First-principles data

Formula	Space group	System	Method	Remark	Result	experimental value
Zr2Al (101)	I4/mcm, #140	16.9 Å film	r2SCAN	-	density of states within about 0.2 eV of the Fermi energy 1.034 states/eV per atom	-
LaMn2Si2	I4/mmm, #139	-	PBE	-	density of states within about 0.2 eV of the Fermi energy 0.582 states/eV per atom; spin polarisation in the vicinity of the Fermi level -8.82 %; largest atomic spin magnetic moment 1.849 μ_B	ordered moment 2.4 μB (for Mn, 2 K, neutron diffraction)
FeB-type HfSi (001)	-	10.5 Å film	PBE	-	density of states within about 0.2 eV of the Fermi energy 0.623 states/eV per atom	-
YMn2GeC	Cmcm, #63	-	PBEsol	-	density of states within about 0.2 eV of the Fermi energy 0.585 states/eV per atom; spin polarisation in the vicinity of the Fermi level -1.60 %; polycrystalline shear modulus in the Voigt-Reuss-Hill approximation 81.20 GPa; Young's modulus (Voigt–Reuss–Hill average) 207.8 GPa; largest atomic spin magnetic moment 1.158 μ_B	-
Ca2PdCd	-	(010)-oriented slab, about 8 Å thick (on the ordered crystal's own axes)	rVV10	-	density of states within about 0.2 eV of the Fermi energy 0.618 states/eV per atom	-
rhombohedral Bi (11-20)	-	9.2 Å film	WC	doubtful	density of states within about 0.2 eV of the Fermi energy 0.240 states/eV per atom	-
MoSi2-type Hf2Cu	I4/mmm	-	PBE	-	density of states within about 0.2 eV of the Fermi energy 0.480 states/eV per atom; mean Fermi speed 3.941 10⁵ m/s	-
TaMo2 (100)	Fmmm, #69	6.3 Å film	PBEsol	-	density of states within about 0.2 eV of the Fermi energy 1.345 states/eV per atom	-
Si9C (100)	Imm2, #44	5.5 Å film	LDA	-	density of states within about 0.2 eV of the Fermi energy 0.229 states/eV per atom	-
hcp Ni (10-10)	-	16.9 Å film	PBEsol	-	density of states within about 0.2 eV of the Fermi energy 1.891 states/eV per atom; spin polarisation in the vicinity of the Fermi level -82.15 %; largest atomic spin magnetic moment 0.745 μ_B	-
Nb2AsP	Imm2	(010) surface, 5.2 Å film	PBEsol	-	density of states within about 0.2 eV of the Fermi energy 0.910 states/eV per atom	-
Ag3In (10-10)	P-3m1, #164	7.8 Å film	PBEsol	-	density of states within about 0.2 eV of the Fermi energy 0.329 states/eV per atom	-
gamma-TiAl (110)	-	17.9 Å film	LDA	-	density of states within about 0.2 eV of the Fermi energy 0.984 states/eV per atom	-
HfTaSe4	C2/m	sheet, 1 layer	r2SCAN+SOC	-	density of states within about 0.2 eV of the Fermi energy 0.364 states/eV per atom	-
MoPt2-type VPt2	Immm	(010) surface, 7.6 Å film	revPBE	-	density of states within about 0.2 eV of the Fermi energy 1.121 states/eV per atom	-
PtPdSi2 (010)	P21/m, #11	5.3 Å film	PBE	-	density of states within about 0.2 eV of the Fermi energy 0.439 states/eV per atom	-
FeB (001)	Pnma, #62	7.9 Å film	PBEsol	-	density of states within about 0.2 eV of the Fermi energy 0.664 states/eV per atom; spin polarisation in the vicinity of the Fermi level -47.08 %; largest atomic spin magnetic moment 1.790 μ_B	-
Au2Cu	P-3m1	(0001) surface, 19.8 Å film	PW91	doubtful: the k-mesh, or the interpolation on it, may be too coarse	density of states within about 0.2 eV of the Fermi energy 0.280 states/eV per atom	-
B33 ZrNi (010)	Cmcm, #63	10.0 Å film	PBE	-	density of states within about 0.2 eV of the Fermi energy 0.926 states/eV per atom	-
Mo	Im-3m	(001) surface, 9.4 Å film	PBEsol	-	density of states within about 0.2 eV of the Fermi energy 0.964 states/eV per atom	-
Si5CGe4 (11-20)	R3m, #160	7.5 Å film	r2SCAN	-	density of states within about 0.2 eV of the Fermi energy 0.208 states/eV per atom	-
HfNi2Si2	I4/mmm	-	PBE	-	density of states within about 0.2 eV of the Fermi energy 0.514 states/eV per atom	-
CrTaC2 (10-10)	R-3m, #166	3.6 Å film	PW91	-	density of states within about 0.2 eV of the Fermi energy 0.527 states/eV per atom; spin polarisation in the vicinity of the Fermi level 26.21 %; largest atomic spin magnetic moment 1.606 μ_B	-
MgZn	-	(100)-oriented slab, about 8 Å thick ({11-20} on the underlying hexagonal axes), with Cd for the outermost Mg	PBE	-	density of states within about 0.2 eV of the Fermi energy 0.402 states/eV per atom	-
TaNbAsP	Imm2	(010) surface, 3.4 Å film	PBE	-	density of states within about 0.2 eV of the Fermi energy 0.605 states/eV per atom	-
rutile VO2	P42/mnm	(100) surface, 9.1 Å film	PBE	-	density of states within about 0.2 eV of the Fermi energy 0.384 states/eV per atom; spin polarisation in the vicinity of the Fermi level 99.07 %; largest atomic spin magnetic moment 1.337 μ_B	-
TaSe2	P63/mmc, #194	free-standing 2D crystal, 5 layers	optB88-vdW	-	density of states within about 0.2 eV of the Fermi energy 0.832 states/eV per atom	-
TaWN2	P-6m2	(11-20) surface, 7.2 Å film	PBE	-	density of states within about 0.2 eV of the Fermi energy 0.444 states/eV per atom	-
ZrMoSi	Fmmm, #69	-	PBE	-	density of states within about 0.2 eV of the Fermi energy 0.778 states/eV per atom	-
bcc In	-	-	PBE	-	density of states within about 0.2 eV of the Fermi energy 0.472 states/eV per atom; mean Fermi speed 14.64 10⁵ m/s	-
RuPt	P-6m2	(11-20) surface, 9.6 Å film	PBEsol	doubtful	density of states within about 0.2 eV of the Fermi energy 1.518 states/eV per atom	-
PtCoSi4	R-3m, #166	-	PBEsol	-	density of states within about 0.2 eV of the Fermi energy 0.185 states/eV per atom	-